Task: estimate the r²SCAN result for trigonal Fe2Co (#164).
Answer: DOS near EF (about ±0.2 eV) 0.340 states/eV per atom, spin polarisation in the vicinity of the Fermi level -24.87 % and highest spin moment of any atom 2.950 μB

Task: estimate the HSE result for monoclinic Mo5Al (#10).
Answer: computed bandgap energy 0.00 eV

Task: estimate the HSE06+D3(BJ) result for Hf2ZrS2Se4 (C2/m).
Answer: average volume per atom 23.0 Å^3/atom

Task: estimate the r²SCAN result for rhombohedral CsInI2 (#166).
Answer: directionally averaged hole effective mass (harmonic mean) 1.564 m_0

Q: What does GGA-PBEsol give for rhombohedral Ti2Ni2GeSi (#160)?
A: The directionally averaged hole effective mass (harmonic mean) is 1.028 m_0, the Hill shear modulus is 96.01 GPa, the Hill-averaged Young's modulus is 241.5 GPa, the single-crystal elastic constant C11 is 299.1 GPa and the single-crystal elastic constant C12 is 103.2 GPa.

Q: What does PET-OMAD-S (machine-learned potential) give for rhombohedral Sr3VPO8 (#160) (2.5 GPa)?
A: The average volume per atom is 12.9 Å^3/atom.

Task: estimate the GGA-PBEsol result for orthorhombic Sc2ZrPt3 (#71).
Answer: average volume per atom 18.4 Å^3/atom

Q: What does PET-OMat-S (machine-learned potential) give for AgTlTe (Cmcm) (remark: doubtful: it relaxed to a cell whose proportions differ from the given one's by over 8%)?
A: The average volume per atom is 31.4 Å^3/atom.
Experimentally, AgTlTe (Pnma) has a volume of 27.44 Å³/atom (diffraction).